r2SCAN+rVV10 run on KEuSi (space group Cmcm) finished: bulk modulus B_0 = 14 GPa
r2SCAN+D4 run on monoclinic GaITe (space group No. 14) finished: bulk modulus B_0 = 16 GPa
DFT (r2SCAN) run on Zr3AsN3 (space group C2/m) finished: bulk modulus B_0 = 152 GPa
DFT (r2SCAN) run on tetragonal Al2BiSb (space group No. 115) finished: bulk modulus B_0 = 50 GPa
DFT (r2SCAN) run on hexagonal LuNi5 (space group No. 191) finished: bulk modulus B_0 = 173 GPa
DFT (r2SCAN) run on monoclinic Co2Ni5 (space group No. 15) finished: bulk modulus B_0 = 221 GPa
DFT (r2SCAN) run on rhombohedral BO3Rb3 (space group No. 167) finished: bulk modulus B_0 = 34 GPa
DFT (r2SCAN) run on Co8Ni13B6Sb2 (space group Fm-3m) finished: bulk modulus B_0 = 236 GPa
DFT (r2SCAN) run on tetragonal HfKNO (space group No. 129) finished: bulk modulus B_0 = 82 GPa
r2SCAN+rVV10 run on tetragonal CaCuF4 (space group No. 140) finished: bulk modulus B_0 = 92 GPa
DFT (r2SCAN) run on Ca7AgGe7(PF6)F42 (space group R3) finished: bulk modulus B_0 = 14 GPa
DFT (r2SCAN) run on tetragonal SiSrZn (space group No. 109) finished: bulk modulus B_0 = 56 GPa
DFT (r2SCAN) run on rhombohedral Al3Ge2Ir8Li3Sn3Ta8 (space group No. 160) finished: bulk modulus B_0 = 198 GPa
DFT (r2SCAN) run on monoclinic AgO (space group No. 14) finished: bulk modulus B_0 = 76 GPa
r2SCAN+rVV10 run on monoclinic AgAlP2S6 (space group No. 5) finished: bulk modulus B_0 = 36 GPa
r2SCAN+U run on O2V(M1) finished: bulk modulus B_0 = 197 GPa [measured: bulk modulus = 213 GPa (monoclinic M1, 300 K, high-pressure powder XRD)]
DFT (r2SCAN) run on TiVB2C (space group R-3m) finished: bulk modulus B_0 = 283 GPa
DFT (r2SCAN) run on rhombohedral Be17Ti2 (space group No. 166) finished: bulk modulus B_0 = 131 GPa
DFT (r2SCAN) run on monoclinic AlIr2O6 (space group No. 12) finished: bulk modulus B_0 = 266 GPa
DFT (r2SCAN) run on trigonal Co3GeSi5 (space group No. 164) finished: bulk modulus B_0 = 183 GPa
DFT (PBEsol) run on tetragonal GaGe3Sb3TeTi4 (space group No. 115) finished: bulk modulus B_0 = 105 GPa
DFT (r2SCAN) run on Gd2O3 (space group R-3c) finished: bulk modulus B_0 = 137 GPa [measured: Gd2O3 (cubic C-type, Ia-3): bulk modulus = 188 GPa (pressure derivative fixed at 4)]
DFT (r2SCAN) run on trigonal Ga2Ge4O14Sr3 (space group No. 150) finished: bulk modulus B_0 = 116 GPa
DFT (PBEsol) run on Y8Ir (space group P-3m1) finished: bulk modulus B_0 = 41 GPa